monoclinic Cu2ZnSnS2Se2 in C2, no. 5 by SCAN+rVV10 => atomic volume 21 Å^3/atom
hexagonal ScPdGa intermetallic in P-6m2, no. 187 by PET-OMat-S (machine-learned potential) => VRH shear modulus G 34.49 GPa, Young's modulus (Voigt–Reuss–Hill average) 92.34 GPa, C11 189.8 GPa, C12 117.5 GPa, C13 59.29 GPa, C33 95.70 GPa
tetragonal CaLa2Zn intermetallic in P4/mmm, no. 123, biaxially strained by -0.8% in the (100) plane by r2SCAN => c 9.021 Å, crystal density 4.725 g cm⁻³, mean nearest-neighbour distance 3.356 Å, shortest center-to-vertex distance in the Zn coordination polyhedron 3.196 Å, maximum distance from Zn to its first-shell neighbors 3.196 Å, perpendicular strain ε⊥ along the (100) normal 0.656 %
rhombohedral ordered Sc0.25Ga0.25Al0.5N in R3m, no. 160, biaxially strained by +2.25% in the (0001) plane by r2SCAN => atomic volume 12 Å^3/atom
orthorhombic Mg2OS in Pmmn, no. 59, +1.6% biaxial (001) strain at constant perpendicular cell length by r2SCAN+D3(BJ) => computed smallest direct gap 3.921 eV
orthorhombic calcium cadmium silicide CaCdSi in Cmcm, no. 63 by MACE-MPA-0 (machine-learned potential) (remark: doubtful: it relaxed to a cell whose proportions differ from the given one's by over 8%) => atomic volume 23 Å^3/atom
Ta4Rh3Au5 in Cm by PET-OMat-S (machine-learned potential) => polycrystalline transverse sound velocity 1.716 km/s, Debye temperature from elastic constants 225.6 K
hexagonal MoNi5 intermetallic in P-62m, no. 189 by OFR2 => computed energy band gap 0.0 eV
tetragonal In4N2PAs in I-4, no. 82, +3% biaxial (001) strain at constant perpendicular cell length by PBEsol (remark: without LO-TO splitting) => top zone-centre optical mode 453 cm⁻¹
3R-silver indium oxide, -1% [11-20] uniaxial strain by rSCAN => atomic volume 15 Å^3/atom [lab value: unstrained AgInO2 (R-3m): volume = 14.63 Å³/atom (diffraction)]
NbS2 in P63/mmc by rVV10 => atomic volume 20 Å^3/atom
tetragonal gallium monoarsenide in P42/mnm, no. 136, biaxially strained by +2.4% in the (001) plane by r2SCAN0 => computed energy band gap 1.9 eV [lab value: unstrained GaAs (phase not stated): band gap = 1.43 eV (E0 gap)]
trigonal ScPd2In2 intermetallic in P-3m1, no. 164 by PBEsol => minimum optical phonon frequency ω_min at the Γ point (imaginary modes negative) 98.82 cm⁻¹, 300 K lattice-scattering resistivity in the basal plane 13.47 uOhm cm, phonon contribution to the c-axis resistivity at 300 K 6.473 uOhm cm, EPC constant λ 0.187, electronic mean free path ℓ at 300 K 17.37 nm
orthorhombic molybdenum aluminum oxide MoAlO4 in Cmmm, no. 65 by r2SCAN => heat of formation -2.6 eV per atom
trigonal magnesium lead tin sulfide MgPb3Sn2S6 in P3m1, no. 156 by PET-OMAD-S (machine-learned potential) => minimum optical phonon frequency ω_min at the Γ point (imaginary modes negative) 30.46 cm⁻¹
tetragonal lanthanum ruthenium gallium carbide LaRu2Ga2C in P4/mmm, no. 123 by PET-OMAD-S (machine-learned potential) => VRH shear modulus G 80.10 GPa, Young's modulus (Voigt–Reuss–Hill average) 203.2 GPa, C11 307.0 GPa, C12 108.1 GPa, C13 75.58 GPa, C33 211.8 GPa
tetragonal iron nickel nitride Fe7NiN2 in I4/mmm, no. 139 by r2SCAN (remark: doubtful: two programs disagree under PBEsol) => spin polarization P close to the Fermi level -64.36 %
tetragonal sodium magnesium orthophosphate in I-4, no. 82, pressure: 20 GPa by r2SCAN => atomic volume 11 Å^3/atom [lab value: NaMgPO4 (P212121) at ambient pressure: volume = 10.93 Å³/atom (diffraction)]
rhombohedral CoAu3 intermetallic in R-3m, no. 166 by LDA => density of states within about 0.2 eV of the Fermi energy 0.945 states/eV per atom, avg. Fermi velocity vF 3.632 10⁵ m/s, spin polarization P close to the Fermi level -68.23 %, maximum spin magnetic moment on a single atom 1.755 μB
tetragonal hafnium niobium nitride HfNb2N in P4/nmm, no. 129 by r2SCAN+D3(BJ) => density of states within about 0.2 eV of the Fermi energy 0.756 states/eV per atom
tetragonal ordered Hf0.5Ti0.5Au in P4mm, no. 99, pressure: 5 GPa by r2SCAN => atomic volume 18 Å^3/atom
monoclinic strontium calcium thallium arsenide SrCa2Tl2As4 in C2/m, no. 12 by PET-OMat-S (machine-learned potential) => minimum optical phonon frequency ω_min at the Γ point (imaginary modes negative) 39.67 cm⁻¹
D022 VPt3 in I4/mmm, +1.5% uniaxial strain along [110] by PBEsol+DMFT => computed energy band gap 0.0 eV
monoclinic ordered Mg0.5Zn0.5SnSe1.5Te0.5 in Cm, no. 8 by r2SCAN => atomic volume 28 Å^3/atom